Crystal	Symmetry	expt.	Method	Formation energy per atom [eV atom⁻¹]
CoNi3Si4	Pm	-	r²SCAN	-0.47
NaReSiO6	P-1	-	r²SCAN	-2.30
Cr4B	No. 63	-	r²SCAN	-0.01
SnMoBa2As4	No. 14	-	r²SCAN	-0.77
Be7Pd8	No. 221	-	r²SCAN	-0.57
MoScSbO6	No. 15	-	r2SCAN+rVV10	-2.43
BaY3InSi2	Pmc21	-	r²SCAN	-0.71
RbF	No. 141	RbF (Fm-3m): formation enthalpy = -549.3 kJ/mol (298 K)	r2SCAN+rVV10	-2.85
BaClF5	No. 11	-	r²SCAN	-2.17
CoMgS2	No. 8	-	r2SCAN+rVV10	-1.07
MoZr3N5	No. 11	-	r2SCAN+rVV10	-1.59
BeCuSCl	No. 160	-	r²SCAN	-0.90
TcCCl7	No. 2	-	r2SCAN+rVV10	-0.60
Ti5Ni3Cl24	No. 162	-	r2SCAN+U+rVV10	-1.53
Li3Ba2SrBi3	P63/mcm	-	r2SCAN+rVV10	-1.02
2H-WS2	No. 194	formation enthalpy = -259.4 kJ/mol (thermochemical tables)	r2SCAN+D4	-0.92